Calculated properties

Na$_3$PS$_4$ (space group Pmn2$_1$), at the lattice parameters of Na$_3$PSe$_4$ by DFT-PBEsol (remark: doubtful) -> hole eff. mass (directional harmonic avg.) 3.068 m0
Ba$_2$Au$_5$BiSb$_2$ (space group P-4m2) by DFT (LDA) -> electronic density of states near the Fermi level (within about 0.2 eV) 0.418 states/eV per atom
MnPd (space group P4/mmm), +3% biaxial strain in the (001) plane, other dimensions held by DFT-PBEsol (remark: not the ground state) -> calculated band gap 0.00 eV
Fr3HCl2 (space group P-3m1) by PBEsol+SOC -> calculated band gap 2.47 eV
SbS2 (space group C2/m), -1.5% biaxial strain in the (001) plane by r2SCAN+D3(BJ) -> unit-cell parameter a 15.05 angstrom, lattice parameter b 3.844 angstrom, c lattice constant 11.63 angstrom, D$_{calc}$ 4.369 g/cc, average distance from each atom to its closest neighbor 2.333 angstrom, shortest center-to-vertex distance in the S coordination polyhedron 2.060 angstrom
NbTeSe (space group P-3m1) by r2SCAN+D3(BJ) -> electronic density of states near the Fermi level (within about 0.4 eV) 0.573 states/eV per atom, Hill shear modulus 25.16 GPa, E$_{VRH}$ 62.01 GPa, c$_{11}$ 116.9 GPa, c$_{12}$ 26.41 GPa, c$_{13}$ 16.25 GPa
hexagonal LiO (space group P63/mmc), started as P63/mmc by DFT-HSE06 -> calculated band gap 4.37 eV [measured: optical gap 3.0 eV (powder, 295 K, UV/Vis diffuse reflectance)]
MgSn5Te6 (space group C2/m) by optPBE-vdW (remark: doubtful: it includes the strain energy of another functional's geometry) -> ΔH$_f$ -0.38 eV per atom
Au$_2$ZnGa$_3$ (space group P4$_2$/mcm) by OFR2 -> electronic density of states near the Fermi level (within about 0.4 eV) 0.352 states/eV per atom
InB$_3$N$_4$ (space group Amm2) by DFT-r2SCAN -> hole eff. mass (directional harmonic avg.) 0.599 m0
MgSc2TiO (space group P4/mmm) by MACE-MPA-0 (machine-learned potential) -> incompressibility 98 GPa
Cd$_6$S$_5$Te (space group R3), [1-100] axis strained uniaxially by +1% by Stillinger-Weber (force field) -> E$_{strain}$ 0.751 meV atom⁻¹, uniaxial stress (+ tensile, − compressive) 0.917 GPa
KBiSSe (space group P2/m) by r2SCAN-L (remark: doubtful: it includes the strain energy of another functional's geometry) -> energy relative to the R3m ordering with 33% unlike pairs 8.313 meV atom⁻¹
Pb$_3$SnSe$_4$ (space group C2/m), under an applied pressure of 3 GPa by MS0 -> volume per atom 27.2 Å³/atom
Nb$_7$C$_2$N$_5$ (space group Immm) by DFT-r2SCAN -> distance from nitrogen to the furthest atom in its first coordination sphere 2.273 angstrom
Ti$_2$PtNi (space group P2$_1$/m) by DFT-r2SCAN -> D$_{calc}$ 10.02 g/cc, average distance from each atom to its closest neighbor 2.621 angstrom, unit-cell parameter a 4.811 angstrom, lattice parameter b 4.406 angstrom, c lattice constant 5.497 angstrom, conventional unit cell angle β 96.37 deg